DFT results

crystal & symmetry & system & theory & remark & result & measured \\
\hline
trigonal In4NP3 & No. 156 & (11-20)-oriented surface, 10.0 Å film & r²SCAN+D3(BJ) & - & electron affinity χ 4.47 eV & - \\
Ca3Ag2Ge4 & C2/m & - & LDA & - & computed electronic band gap 0.00 eV & - \\
Al2S3 & I41md & neutral Al-on-S antisite (2-fold site), 40-atom cell, S-rich & GGA-PBEsol & - & ΔE_f 6.95 eV & - \\
monoclinic Cd5PbS3Se3 & No. 8 & neutral V_S (next to 4 Cd), 36-atom cell, from the pure elements & vdW-DF3-opt1 & - & ΔE_f 2.60 eV & - \\
rhombohedral GaIn3AsSb3 & No. 160 & (11-20)-oriented surface, 8.9 Å film & r²SCAN & - & E_vac − E_VBM 4.87 eV & - \\
YScAuAg & - & (110) film, about 10 Å thick & MS0 & - & computed electronic band gap 0.00 eV & - \\
TaTe2Br2 & C2/m & (110) surface, 11.1 Å film & HISS & - & computed electronic band gap 0.00 eV & - \\
monoclinic Sn2S3 & No. 11 & two-dimensional (2D) nanosheet, 2 layers & HSE & - & E_vac − E_VBM 5.96 eV & Sn2S3 (Pnma): ionisation energy = 4.66 eV (single crystal, XPS valence band edge and secondary electron cutoff) \\
ScAlNb2O8 & Cm & - & revPBE0 & - & computed largest energy gap near the Fermi level 5.634 eV; computed E_LUMO − E_HOMO 5.634 eV & - \\
Cu9Al2Ge & P4/mmm & Sb substituting for Ge, 1 in 4 & r²SCAN+rVV10 & - & ΔE_sub 0.58 eV & - \\
monoclinic Bi6Te7S & No. 8 & - & N12 & doubtful: it includes the strain energy of another functional's geometry & formation energy from the elements -0.16 eV per atom & - \\
rhombohedral TaLi7O6 & No. 146 & Co_Li (site 1 of 3), 1 in 14 & PBEsol+DMFT & - & largest persistent d-electron local moment in the paramagnet 1.939 μ_B; largest instantaneous d-shell moment m_inst 1.970 μ_B & - \\
cubic elpasolite Rb2NaHoF6 & - & K substituting for Rb, 1 in 6 & revPBE0 & - & cell spin magnetic moment 12 μ_B; maximum spin magnetic moment on a single atom 3.941 μ_B & - \\
orthorhombic GaAl2Zn3Au6Sr3 & No. 22 & - & r²SCAN & - & average nearest-neighbor distance around Al (CN = 4) 2.585 Å & - \\
tetragonal GaTi5Si2 & No. 140 & neutral Ga_Ti (11-fold site), 32-atom cell, from the pure elements & HSE & doubtful: it includes the strain energy of another functional's geometry & ΔE_f 1.04 eV & - \\
tetragonal PdCoSi & No. 129 & Ga_Si, 1 in 8 & HSE & doubtful & spin polarization near the Fermi level -32.51 %; cell spin magnetic moment 8.36 μ_B & - \\
Sr2Mn3As2O2 & I4/mmm & (100) surface, 3.9 Å film & PBEsol+DMFT & - & largest persistent d-electron local moment in the paramagnet 4.526 μ_B; largest instantaneous d-shell moment m_inst 4.574 μ_B & - \\
Sr4Zn & Pm-3m & neutral Sr vacancy (12-fold site), 35-atom cell & GGA-PBEsol & - & near-Fermi-level density of states (DOS, window half-width ≈ 0.4 eV) 1.352 states/eV per atom & - \\
monoclinic ZrSc5N6 & No. 12 & O_N (site 2 of 2), 1 in 18 & GGA-PBEsol & - & near-Fermi-level density of states (DOS, window half-width ≈ 0.4 eV) 0.161 states/eV per atom & - \\
tetragonal AlIn4P4As & No. 119 & - & r²SCAN & - & a-axis lattice constant 4.140 Å; c 29.30 Å & - \\
tetragonal Cu2LaMg6 & No. 123 & Ca_Mg (site 2 of 3), 1 in 24 & r²SCAN & - & ΔE_sub 0.30 eV & - \\
BiSbSSeTe & C2/m & - & rev-vdW-DF2 & - & energy of mixing ΔE_mix (reference states: Sb2SSeTe and Bi2SSeTe, both in space group C2/m) -5.730 meV/atom & - \\
monoclinic Ga3In4ScN8 & No. 8 & Cd_In (site 2 of 4), 1 in 8 & r²SCAN & - & ΔE_sub 2.36 eV & - \\
tetragonal TiHf4N5 & No. 87 & (001)-oriented surface, 6.7 Å film & HSE & doubtful: it includes the strain energy of another functional's geometry & surface formation energy 1.49 J/m^2 & - \\